Within vdW-DF3-opt1, trigonal ordered In0.5Ga0.5Se0.5Te0.5 in P3m1, trigonal is found to have a mean atomic volume of 29.7 Å^3/atom.
Within r2SCAN-L, orthorhombic PtGe2 in Pnnm, orthorhombic is found to have a mean atomic volume of 18.1 Å^3/atom. Measurements on PtGe2 (Pnnm) find a volume of 17.39 Å³/atom (diffraction).